[HSE06@PBE] ilmenite lithium niobate (0001) surface, slab thickness = 14.2 Å: electron affinity = 1.97 eV; vs experiment: LiNbO3 (R3c): electron affinity 1.5 eV
[PET-MAD-S 1.6 (machine-learned potential)] SnSiGe₂ in I2₁2₁2₁, #24: energy of mixing from SiGe3 and Sn3Si in the P-4m2 structure = 22.63 meV/atom
[DFT (PBEsol)] Mn₂Co₂N in Cmmm, #65, hydrogen substitutional on nitrogen (HN), 1 of 5 replaced: density of states within about 0.4 eV of the Fermi level = 0.849 states/eV per atom, spin polarisation near the Fermi level = 18.37 %, net spin moment of the cell = 34.27 μB, largest spin moment on one atom = 2.156 μB
[optB86b-vdW] zinc-blende InP in F-43m, (110) surface, 12.6 Å film: ionization energy = 5.31 eV; vs experiment: ionisation energy 5.85 eV ((110) face, photoemission)
[DFT (PBEsol)] KSbS₂ in C2/c, #15: calculated band gap = 1.36 eV; vs experiment: band gap 1.67 eV (polycrystal, 300 K, database entry flagged as not calculated)
[DFT (PBE)] In4AlAs2Sb3 in R3m, (11-20) surface, 6.8 Å film: calculated smallest direct gap = 0.580 eV
[PET-OMat-S (machine-learned potential)] TiPtSTe3 in Pm, Bi substituting for Te (site 2 of 3), 1 in 12 (remark: doubtful: it includes the strain energy of another functional's geometry): substitution energy = 0.32 eV
[DFT-LDA] InGaBAs₃ (112̄0) surface in P3m1, #156, slab thickness = 3.9 Å: ionization energy = 5.43 eV
[DFT-LDA] WMo₃Se₈ in Pmm2, #25, neutral selenium vacancy defect (VSe) (site 1 of 4), 24-atom supercell, referenced to the pure elements (remark: doubtful: it includes the strain energy of another functional's geometry): formation energy = 3.23 eV
[r2SCAN meta-GGA] PtCuAl₄ in R3̄m, #166, germanium substitutional on aluminum (GeAl) (4-fold site), 1 of 16 replaced: density of states within about 0.4 eV of the Fermi level = 0.320 states/eV per atom
[DFT (PBE)] marcasite-type FeSe2 in Pnnm, I substituting for Se, 1 in 16: lattice constant a = 4.876 Å, lattice constant b = 5.826 Å, lattice constant c = 3.623 Å, mean distance from the doped site to its 4 nearest neighbours = 2.564 Å, change in volume per atom = 2.946 %
[DFT-LDA] MoSeTe in P6̄m2, #187, neutral tellurium vacancy defect (VTe), 24-atom supercell, referenced to the pure elements (remark: doubtful: it includes the strain energy of another functional's geometry): formation energy = 2.71 eV